Computed values

Formula; Space group; Case; Theory; Remark; Computed E_g [eV]; measured
Li4CuNBr2; Immm, no. 71; -; HISS; -; 2.87; -
ZrTiMoPd; F-43m, no. 216; lattice parameters set to ZrTiMoCu values; MS-PBEl; -; 0.00; -
Ti6In2ON; Fm-3m; -; HSEsol; -; 0.00; -
B2 TiAl; Pm-3m; -; HSEsol; -; 0.00; TiAl (P4/mmm): band gap = 0 eV (metallic, no gap)
Sr2CoZnO2Se2; P3m1, no. 156; -; LC-ωPBE; not the ground state; 7.35; -
RbMgBi; P4/nmm, no. 129; -; HSE06 hybrid DFT; -; 0.87; -
BeCN2; I-4m2, no. 119; external pressure of 10 GPa; TPSS; -; 3.59; -
ordered CaSe0.25Te0.75; Cmmm, no. 65; -; HSE12s; -; 2.34; -
SrCaTe2; R-3m; -; HSE06 hybrid DFT; -; 2.39; -
NiSiGe; F-43m; on the lattice of NiAlGe; LAK; -; 0.00; -
wurtzite gallium monophosphide; -; external pressure of 0.5 GPa; HSE06 hybrid DFT; -; 2.22; GaP (P63mc): band gap = 2.19 eV (nanostructure, film, 10 K, photoluminescence excitation)
Hf3RhCu2; P4/mmm; -; r2SCAN meta-GGA; -; 0.00; -